Simulation summary

compound; symmetry; case; method; remark; result; lab value
In4GeO8; No. 12; -; r2SCAN; -; CBM effective mass 0.23 m₀; -
WSTe; No. 187; uniaxial strain ε = +1.2% along [11-20]; PBEsol0; doubtful: it includes the strain energy of another functional's geometry; strain energy per atom 3.000 meV/atom; -
Na4HgSb2; No. 166; -; r2SCAN; doubtful; static ε_r 10; -
LiCuTi4S8; No. 216; uniaxial strain ε = +1% along [111]; PBEsol; doubtful; DOS near E_F (about ±0.4 eV) 0.490 states/eV per atom; -
La4Rh3; No. 220; biaxial ε_∥ = +0.5%, (110) plane; MACE-MPA-0 (machine-learned potential); -; cell volume per atom 26 A^3/atom; unstrained La4Rh3 (I-43d): volume 25.70 Å³/atom (diffraction)
TiMoS4; -; free-standing 2D crystal; PBEsol; -; DOS near E_F (about ±0.2 eV) 0.547 states/eV per atom; -
CdO; F-43m; +2% biaxial strain in the (110) plane; PBE; -; "strain energy per atom 4.713 meV/atom; ⟨σ_∥⟩ (tension positive) 2.332 GPa"; -
VOCl; No. 59; biaxial ε_∥ = -0.8%, (001) plane; LDA; -; calculated energy band gap 0.0 eV; unstrained VOCl (orthorhombic layered oxyhalide (FeOCl type), Pmmn): band gap 2.0 eV (optical absorption)